First-principles data

crystal	space group	system	functional	remark	volume [Å³/atom]	measured
Pb0.636Zn0.364S	Fm-3m	random alloy	r²SCAN+rVV10	The cell didn't keep the structure that is given, since its atoms moved up to 1.4 Å from their sites, so its values are those of a distorted form	24.0	-
Al$_{1.5}$Sc$_{0.5}$O$_3$	R-3c	disordered solid solution	r2SCAN meta-GGA	-	9.3	-
mullite-type Al$_4$Bi$_2$O$_9$	-	-	r2SCAN meta-GGA	-	11.9	volume = 11.91 Å³/atom (300 K, diffraction)
Hf$_{0.1}$Zr$_{0.9}$S$_3$	P2$_1$/m	disordered solid solution	r²SCAN+rVV10	-	20.9	-
rhombohedral zinc indium gallium oxide Zn$_3$InGaO$_6$	R3m	-	r2SCAN meta-GGA	-	11.7	-
Y$_6$W$_{0.5}$Te$_{0.5}$O$_{12}$	R-3	disordered solid solution	r2SCAN meta-GGA	-	13.5	-
monoclinic sodium neodymium scandium telluride Na$_3$NdSc$_2$Te$_6$	C2/m	-	r²SCAN+rVV10	-	29.9	-
ThH₂I₂	R3̄m	-	r²SCAN+rVV10	-	24.1	-
Zn0.375Cd0.625Te	P63mc	random alloy	r²SCAN+rVV10	-	32.0	-
CuAl0.25In0.75S2	I-42d	random alloy	r2SCAN meta-GGA	-	20.5	-
tetragonal Ir$_2$LaB$_2$C	I4/mmm	-	r2SCAN meta-GGA	-	13.1	-
La$_{0.5}$Y$_{0.5}$NbO$_4$	C2/c	disordered solid solution	r2SCAN meta-GGA	-	13.1	-
Mg0.111Zn0.889Te	F-43m	random alloy	r²SCAN+rVV10	-	28.7	-
kutnahorite (CaMnC$_2$O$_6$)	-	-	r²SCAN+U	-	11.2	-
monoclinic Cu2GeS3	Cc	-	r2SCAN meta-GGA	-	18.3	-
trigonal GeAt$_2$	P-3m1	-	r²SCAN+rVV10	-	37.8	-
V$_{0.5}$Fe$_{1.5}$O$_3$	R-3c	disordered solid solution	r²SCAN+U	-	10.2	-
ScInGe$_2$O$_7$	C2/m	disordered solid solution	r2SCAN meta-GGA	-	12.7	-
tetragonal barium lutetium oxide Ba$_3$Lu$_2$O$_6$	I4/mmm	-	r2SCAN meta-GGA	-	18.0	-
In$_2$V$_{0.75}$Ti$_{0.25}$O$_5$	Pna2$_1$	disordered solid solution	r²SCAN+U	-	11.8	-
PtCu$_{2.25}$Fe$_{0.75}$	Pm-3m	disordered solid solution	r2SCAN meta-GGA	-	12.7	-
rock-salt ZrAs	-	-	r2SCAN meta-GGA	-	20.3	ZrAs (P63/mmc): volume = 20.16 Å³/atom (diffraction)
La$_2$Sb$_{0.5}$Bi$_{0.5}$	I4/mmm	disordered solid solution	r²SCAN+rVV10	-	33.2	-
GaSb$_{0.978}$N$_{0.022}$	F-43m	disordered solid solution	r²SCAN+rVV10	-	27.9	-